DFT results

DFT (PBEsol) gives SiC7 in P-43m a lowest optical phonon at the zone centre (negative if imaginary) of 522.2 cm⁻¹ and a mean electronic relative permittivity of 6.519.
vdW-DF gives Li2TaNbO6 in R-3 an electron effective mass of 0.64 m_e.
PET-OMat-S (machine-learned potential) predicts that PtSi2C2Sn in P3m1 (remark: doubtful: it includes the strain energy of another functional's geometry) has a formation energy of 0.0 eV/atom.
DFT-LDA gives magnesium zirconium titanium oxide (MgZrTiO5) in Amm2 (strained +1.5% in shear between [100] and [010]) a hole mass (harmonic mean over directions) of 2.890 m_e.
DFT (PBEsol) predicts that chalcopyrite MgSiN2 in I-42d (-0.5% uniaxial strain along [001]) has a volume of 11 Å³/atom.
DFT-LDA gives B27 FeB ((001) in-plane biaxial strain of +2.4%) a density of states within about 0.2 eV of the Fermi level of 0.845 states/eV per atom, a spin polarisation near the Fermi level of -76.54 % and a largest spin moment on one atom of 1.168 μB. Experiment gives unstrained FeB (Pnma) an ordered moment of 1.1 μB (for Fe, 4 K, magnetisation).
DFT (PBEsol) gives alpha-GeTe (uniaxially strained by +0.5% along [11-20]) (remark: without LO-TO splitting) a highest zone-center phonon of 118 cm-1. In experiments on unstrained GeTe (rhombohedral, R3m), the highest zone-centre phonon is 122 cm⁻¹ (A1 mode, Raman).
DFT (PBEsol) gives a two-dimensional structure of cobalt bromide (CoBr2) (εxx = +2.4%, other strain components zero, x ∥ shortest lattice vector) a magnetic moment of 1.0 μB/atom.
DFT (PBEsol) predicts that Ga3P2Sb in P2/m has a formation energy of 0.0 eV/atom.
DFT (PBEsol) gives AlAsO4 in I-4 (-1.6% biaxial strain in the (001) plane) (remark: doubtful) a hole mass (harmonic mean over directions) of 6.155 m_e.
DFT (PBE) gives hafnium tungsten nitride (HfWN2) in P-6m2 (strained +4.5% in shear between [0001] and [11-20]) a mean distance to the nearest neighbour of 2.177 Å, a shortest distance from Hf to its first shell of neighbours of 2.294 Å and a longest distance from Hf to its first shell of neighbours of 2.417 Å.
r2SCAN meta-GGA gives cobalt gold nickel arsenide (Co2AuNiAs2) in P-62m (remark: doubtful: it includes the strain energy of another functional's geometry) a formation energy of 0.3 eV/atom.
DFT (PBEsol) predicts that MoSn2 in P6222 (-1.6% biaxial strain in the (0001) plane) has a strain normal to the (0001) plane of 1.047 %.
r2SCAN meta-GGA gives CuScO2 in P4/mmm a density of states within about 0.2 eV of the Fermi level of 0.305 states/eV per atom and a mean Fermi velocity of 5.121 10⁵ m/s.
DFT (PBEsol) gives CoAl2 in I4/mmm a formation energy of -0.3 eV/atom.
DFT (PBE) predicts that ZrGeO4 in Pmn21 (+3% biaxial (100) strain at constant perpendicular cell length) has a computed smallest direct gap of 1.340 eV.